Calculated properties

[BLYP] layered LiCoO2 [R-3m], -1% biaxial strain in the (11-20) plane: energy relative to the unstrained cell = 1.527 meV/atom, mean in-plane stress, positive in tension = -2.990 GPa
[AM05] MnAu2 [I4/mmm]: density of states within about 0.2 eV of the Fermi level = 0.330 states/eV per atom, mean Fermi velocity = 7.854 10⁵ m/s, spin polarisation near the Fermi level = -7.66 %, largest spin moment on one atom = 3.999 μB [lab value: ordered moment 3 μB (CaC2 type, for Mn)]
[MACE-MPA-0 (machine-learned potential)] TiNiAl [P3m1]: volume = 14 Å³ per atom
[DFT (PBE)] ZrSSe [R3m] (remark: doubtful): density of states within about 0.2 eV of the Fermi level = 0.148 states/eV per atom
[PBE+D3(BJ)] WMo3Se3S3Te2 [Pm], under biaxial strain of +1.5% in the (001) plane: hole mass (harmonic mean over directions) = 0.916 m_e, energy relative to the unstrained cell = 5.768 meV/atom, mean in-plane stress, positive in tension = 3.139 GPa
[DFT-LDA] ZrAg5Sn2 [Pmm2]: formation energy = -0.1 eV per atom
[MACE-MPA-0 (machine-learned potential)] AgGaSn [I4mm], under biaxial strain of -1% in the (001) plane: volume = 22 Å³ per atom
[PET-OMat-S (machine-learned potential)] HfWTi3C5 [R3m], under biaxial strain of -1.5% in the (0001) plane: volume = 10 Å³ per atom
[PET-OMat-S (machine-learned potential)] HfTi2NiSi4 [Pm], under biaxial strain of -3% in the (010) plane, other dimensions fixed: energy relative to the unstrained cell = 28.67 meV/atom, mean in-plane stress, positive in tension = -11.14 GPa
[r2SCAN+D4] Se [Pmma], under biaxial strain of +1.5% in the (001) plane: density of states within about 0.2 eV of the Fermi level = 0.465 states/eV per atom, mean Fermi velocity = 10.19 10⁵ m/s
[LDA+SOC] TaMoSeTe3, isolated sheet, in-plane uniaxial ε = +2%, ⊥ shortest lattice translation (remark: doubtful): work function = 5.2 eV
[MS2] GaAlN2 [P3m1], uniaxial strain ε = -1% along [0001]: calculated band gap = 2.8 eV
[DFT (PBEsol)] willemite-II Si3N4 [I-43d], under biaxial strain of +2% in the (001) plane, other dimensions fixed (remark: without LO-TO splitting): highest zone-center phonon frequency = 876 cm⁻¹ [lab value: unstrained Si3N4 (P63/m): highest zone-centre phonon 1047 cm⁻¹ (Raman)]
[PET-OMat-S (machine-learned potential)] Fe4InAlB4 [Cmmm] (remark: not the ground state): volume = 10 Å³ per atom
[DFT (PBE)] wurtzite CdS [P63mc], under biaxial strain of +1.5% in the (0001) plane: strain normal to the (0001) plane = -1.355 %
[PET-OMat-S (machine-learned potential)] TiNbCu4Al2 [Pmm2] (remark: without LO-TO splitting): highest zone-center phonon frequency = 359 cm⁻¹